First-principles data

ScRh2Si2 (#139) was studied in vdW-DF2, where its average volume per atom equals 17 Å^3/atom.
NaPt3B (#191) was studied in PET-OMAD-S (machine-learned potential), where its average volume per atom equals 15 Å^3/atom. Experiment gives it a volume of 14.67 Å³/atom (diffraction).
Ru2CuAl3 (#65) (external pressure of 7.5 GPa) was studied in SOGGA, where its average volume per atom equals 13 Å^3/atom.
Within r²SCAN-L, CuSnBi (#186) (external pressure of 4 GPa) is found to have an average volume per atom of 23 Å^3/atom.
La3YO (#221) (external pressure of 2 GPa) was studied in SCAN+rVV10, where its average volume per atom equals 27 Å^3/atom.
Within PET-OMat-S (machine-learned potential), NiPd5 (#65) is found to have an average volume per atom of 15 Å^3/atom.
α-Li2O ((110) plane strained biaxially by +2.4%) was studied in r2SCAN, where its average volume per atom equals 8 Å^3/atom. As measured, unstrained Li2O (Fm-3m) has a volume of 8.19 Å³/atom (diffraction).
Within HSE06+D3(BJ), HfTi2S6 (#12) is found to have an average volume per atom of 19 Å^3/atom.
Within TM, RuNiIr (I4mm) is found to have an average volume per atom of 13 Å^3/atom.
Within MACE-MPA-0 (machine-learned potential), CrSnS2 (#166) (remark: not the ground state) is found to have an average volume per atom of 22 Å^3/atom.
TiV2Co6Sn3 (#71) (external pressure of 8 GPa) was studied in r2SCAN, where its average volume per atom equals 13 Å^3/atom.
VMg3Se4 (#215) was studied in mBEEF, where its average volume per atom equals 28 Å^3/atom.